Simulation summary

r²SCAN+rVV10 run on hexagonal YCsI3 (space group P63/mmc) finished: relative mass loss Δm/m0 for the first I removal step = 21.1 %
r²SCAN+rVV10 run on chalcopyrite CuBS2 finished: mean atomic volume = 13.9 Å3/atom
HSE run on monoclinic Cs3N2Br9 (space group Cm) finished: calculated minimum direct band gap = 2.59 eV
GGA-PBE run on hexagonal NaBF4 (space group P6422) finished: E_form = -2.95 eV per atom; vs measured: NaBF4 (Cmcm): formation enthalpy -1845 kJ/mol (298 K, Kubaschewski's thermochemical tables)
r²SCAN run on tetragonal Al2AcSi2 (space group P4/nmm) finished: K0 = 74 GPa
PBE0 run on tetragonal CrSrO2 (space group P4/mmm) finished: E_form = -2.45 eV per atom
r²SCAN run on Li2V5O7 (space group P-1) finished: maximum atomic magnetic moment μ_max = 1.88 Bohr magnetons, saturation magnetic polarisation Js = 0.00 T, magnetic energy difference ΔE = E_other − EFM (lowest-energy other order) = -271 meV per magnetic atom
r²SCAN run on Tl2Fe3Mo2O11 (space group C2) finished: maximum atomic magnetic moment μ_max = 3.62 Bohr magnetons, saturation magnetic polarisation Js = 0.14 T, modulus of the electron spin polarization P(EF) = 97 %, magnetic energy difference ΔE = E_other − EFM (lowest-energy other order) = -141.4 meV per magnetic atom
PBEsol+DMFT at 600 K with a fixed double counting run on ScTi3Mn2Fe6 (space group P3m1), double counting: fixed, kelvin: 600 finished: minimum of the magnetic-ion character at the VBM and at the CBM (DMFT, 0 if gapless or if the gap is set by a wide band) = 0.0 %
r²SCAN run on hexagonal TaLa3As5 (space group P63/mcm) finished: net magnetization = 0.00 Bohr magnetons per atom
r²SCAN+rVV10 run on Rb2Zn3Ga3As6 (space group R32) finished: E_form = -0.44 eV per atom
GGA-PBE run on tetragonal AcNaCl4 (space group I41/a) finished: E_form = -2.30 eV per atom
r²SCAN+rVV10 run on AlSeCl7 (space group P1) finished: mean atomic volume = 26.4 Å3/atom; vs measured: volume 28.02 Å³/atom (diffraction)
PBEsol+DMFT at 600 K, paramagnetic run on NaMnF4 (space group C2/c), double counting: following, kelvin: 600 finished: Eg (DMFT, paramagnetic) = 3.9 eV, largest persistent on-site moment along one axis in the paramagnetic DMFT solution = 3.9 Bohr magnetons, maximum DMFT instantaneous local moment √⟨m_z²⟩ = 3.98 Bohr magnetons
r²SCAN+D4 run on monoclinic H4P2O2 (space group P21) finished: mean atomic volume = 11.7 Å3/atom
r²SCAN run on NbReGa8 (space group Pm-3m) finished: theoretical density = 6.87 g/cm^3, energy above the lowest-energy combination of other phases = 36 meV atom⁻¹, cohesive energy per atom = 3.84 eV per atom, DOS at the Fermi level = 0.10 per eV per atom